First-principles data

AlRu3Ti4 (space group P4/mmm); PET-OMAD-S (machine-learned potential); average volume per atom: 14 Å³/atom
CuAu3 (space group I4/mmm), (100) in-plane biaxial strain of +2.4%; PET-OMAD-S (machine-learned potential); average volume per atom: 16 Å³/atom [observed: unstrained CuAu3 (Pm-3m): volume = 17.07 Å³/atom (diffraction)]
Cu3Mo (space group Pm-3m); DFT-PBEsol (remark: not the ground state); average volume per atom: 13 Å³/atom
BeZn3S2Se2 (space group Cmm2), +0.5% biaxial strain in the (001) plane; DFT-r2SCAN; average volume per atom: 20 Å³/atom
W3Nb2C2N3 (space group P-6m2); DFT-HSE06; average volume per atom: 10 Å³/atom
Al3GaIn2P6 (space group P-4m2); DFT-r2SCAN; average volume per atom: 22 Å³/atom
TlNi2Pd (space group P4/mmm); DFT-HSE06 (remark: doubtful); average volume per atom: 15 Å³/atom
Sr2SeTe (space group R3m); DFT-PBEsol; average volume per atom: 33 Å³/atom
MgAg2SnSe4 (space group P-42m), +3% uniaxial strain along [001]; PET-MAD-S 1.6 (machine-learned potential); average volume per atom: 27 Å³/atom
27R-SiC, uniaxial strain ∥ [0001]: -2%; DFT-r2SCAN; average volume per atom: 10 Å³/atom [observed: unstrained SiC (27-layer polytype, R3m): volume = 10.34 Å³/atom (diffraction)]
KRb3I4 (space group Cmmm), (001) in-plane biaxial strain of -3%; r2SCAN+D3(BJ)-ATM; average volume per atom: 46 Å³/atom
ZrSe2 (space group R-3m), (0001) in-plane biaxial strain of +1.5%; HSE06+D3; average volume per atom: 27 Å³/atom
Mo3Ta4 (space group I4/mmm); DFT-PBEsol; average volume per atom: 16 Å³/atom
MgZrNi4 (space group F-43m); DFT-HSE06; average volume per atom: 13 Å³/atom
Cu2GeS3 (space group Imm2), uniaxial strain ∥ [001]: +2.4%; DFT (LDA); average volume per atom: 18 Å³/atom
La4Se3S (space group Pm-3m); DFT-r2SCAN; average volume per atom: 28 Å³/atom
Ba2Ag5LaSe5S (space group Cm); r2SCAN+rVV10; average volume per atom: 26 Å³/atom
Sr3Ca3SnS8 (space group R-3m), +3% uniaxial strain along [11-20]; DFT-PBEsol; average volume per atom: 26 Å³/atom
Ga2SiSe (space group I-42d); DFT (LDA); average volume per atom: 23 Å³/atom
Bi4SeTe5 (space group R-3m), uniaxial strain ∥ [1-100]: +1.6%; GFN1-xTB (tight binding); average volume per atom: 29 Å³/atom
W2ZrSi2 (space group P4/mbm); DFT-HSE06; average volume per atom: 16 Å³/atom
AlKPH (space group P63mc); AM05; average volume per atom: 20 Å³/atom
C15 Co2Ti; MS1; average volume per atom: 12 Å³/atom [observed: volume = 12.55 Å³/atom (diffraction)]
LaTi2PdIr (space group I4mm); DFT-r2SCAN; average volume per atom: 20 Å³/atom